{"formula": "B2 BeNi", "xc": "r²SCAN", "remark": "without LO-TO splitting", "top optical phonon [cm-1]": 506}
{"formula": "AgLiTaNbO6", "sg": "R3", "xc": "r²SCAN", "remark": "doubtful", "mean electron mass [m_e]": 1.55}
{"formula": "C15 HfW2", "sg": "Fd-3m", "xc": "SevenNet-l3i5 (machine-learned potential)", "lowest optical phonon at the zone centre (negative if imaginary) [cm⁻¹]": 93.24}
{"formula": "Zr6NiTe2", "sg": "P-62m", "case": "under biaxial strain of +2.4% in the (0001) plane", "xc": "SevenNet-0 (machine-learned potential)", "volume [Å³/atom]": 21.9}
{"formula": "Al4P2AsSb", "sg": "Cm", "case": "under uniaxial strain of -1.5% in the [010] direction", "xc": "PET-OMAD-S (machine-learned potential)", "volume [Å³/atom]": 22.8}
{"formula": "FeB-type HfSi", "sg": "Pnma", "case": "+1.5% biaxial strain parallel to (001), zero out-of-plane strain", "xc": "PBEsol", "mean distance to the nearest neighbour [Å]": 2.593, "shortest distance from Si to its first shell of neighbours [Å]": 2.485, "longest distance from Si to its first shell of neighbours [Å]": 2.898}
{"formula": "AgP2BiS6", "case": "2D sheet, with the lattice vectors of AgP2BiSe6", "xc": "HSE06+D3(BJ)", "remark": "doubtful: a control may not isolate what it is meant to, or may not be quite as described", "calculated band gap [eV]": 3.02}
{"formula": "Cd2SnCuO4", "sg": "P4mm", "xc": "PBE+D3", "density of states within about 0.2 eV of the Fermi level [states/eV per atom]": 0.148}
{"formula": "Pd3Sn", "sg": "Pm-3m", "case": "on the lattice of Ti3Sn", "xc": "PBEsol", "remark": "doubtful: differences from other cells or methods may come from unequal k-meshes, smearings or other settings", "bulk modulus [GPa]": 100}
{"formula": "GeC", "sg": "P3m1", "case": "under biaxial strain of -1.5% in the (0001) plane", "xc": "MACE-MPA-0 (machine-learned potential)", "energy relative to the unstrained cell [meV/atom]": 7.482, "mean in-plane stress, positive in tension [GPa]": -6.476}
{"formula": "Zn2ScAl3O8", "sg": "R-3m", "case": "under biaxial strain of +0.8% in the (0001) plane", "xc": "PBEsol", "volume [Å³/atom]": 10.2}
{"formula": "BaTi2O5", "sg": "C2", "case": "under biaxial strain of -1.2% in the (100) plane", "xc": "PBEsol", "volume [Å³/atom]": 12.4, "experiment": "unstrained BaTi2O5 (C2): volume = 12.70 Å³/atom (293 K, diffraction)"}
{"formula": "3C-SiC", "sg": "F-43m", "case": "+1% biaxial strain in the (001) plane", "xc": "PBEsol+D3", "remark": "without LO-TO splitting", "top optical phonon [cm-1]": 803, "experiment": "unstrained SiC (3C (zinc blende), F-43m): highest zone-centre phonon = 797.5 cm⁻¹ (292 K, FTIR reflectance)"}
{"formula": "LuScPCl", "sg": "R3m", "xc": "SevenNet-0 (machine-learned potential)", "bulk modulus [GPa]": 39}
{"formula": "AgBiTeCl2", "sg": "Cmcm", "xc": "rev-vdW-DF2", "density [g/cm³]": 6.099, "mean distance to the nearest neighbour [Å]": 2.845, "lattice constant a [Å]": 4.217, "lattice constant b [Å]": 14.65, "lattice constant c [Å]": 9.085, "mean distance from the Te site to its 4 nearest neighbours [Å]": 2.803}
{"formula": "Al4HfZrC5", "sg": "R3m", "case": "under biaxial strain of -2% in the (11-20) plane", "xc": "PBE", "density of states within about 0.4 eV of the Fermi level [states/eV per atom]": 0.155, "energy relative to the unstrained cell [meV/atom]": 12.40, "mean in-plane stress, positive in tension [GPa]": -8.504}